PtCu3Al8 (C222) (biaxial ε∥ = -1.5%, (001) plane) was studied in PBEsol, where its volume equals 14.6 Å³ per atom.
Cs5RbBr6 (P2/m) was studied in WC, where its Hill shear modulus equals 10.88 GPa and its Hill-averaged Young's modulus equals 27.08 GPa.
Within PBE, MgSiN2 (P3m1) (biaxial ε∥ = +1.5%, (0001) plane) is found to have a computed Eg^dir of 1.354 eV. Experimentally, MgSiN2 (Pna21) has a smallest direct gap of 6.35 eV (film, optical transmittance).
Within PBEsol, Ag3Cu3Sn2 (Pmm2) (biaxial ε∥ = -2%, (001) plane) is found to have a strain energy Es of 4.590 meV per atom and a direction-averaged in-plane stress σip (positive for tension) of -2.148 GPa.
Within LDA, MnCoPtNi (Pmmm) (biaxial ε∥ = +3%, (001) plane) is found to have a net spin moment of 1.08 Bohr magnetons per atom.
Within PBE, Mg3HgS3Se (Pm) is found to have a volume of 25.0 Å³ per atom.
Within PBEsol, RbSbF6 (R-3) (biaxial ε∥ = -2.4%, (10-10) plane) is found to have a volume of 15.9 Å³ per atom.
H2Cd2SiO5 (Imm2) was studied in r2SCAN, where its density equals 3.964 g/cm³, its avg. NN distance rNN equals 1.504 Å, its unit cell dimension a equals 8.918 Å, its cell length b equals 11.68 Å, its cell length c equals 5.388 Å and its mean distance d_avg of the 4 nearest atoms from the Cd site equals 2.177 Å.
MgCdZn2Se4 (Pm) was studied in PBEsol, where its mean distance d_avg of the 4 nearest atoms from the Se site equals 2.526 Å.
Within PBE+D3(BJ)+SOC, CdHgBr2I2 (Pmm2) is found to have a conduction-band effective mass of 0.23 mₑ.
Within PBE, orthorhombic LaTiO3 (Pnma) is found to have a volume of 12.5 Å³ per atom. Experimentally, it has a volume of 12.52 Å³/atom (diffraction).
SnWO5 (Pmn21) was studied in HSE06@PBE, where its computed band gap equals 2.66 eV.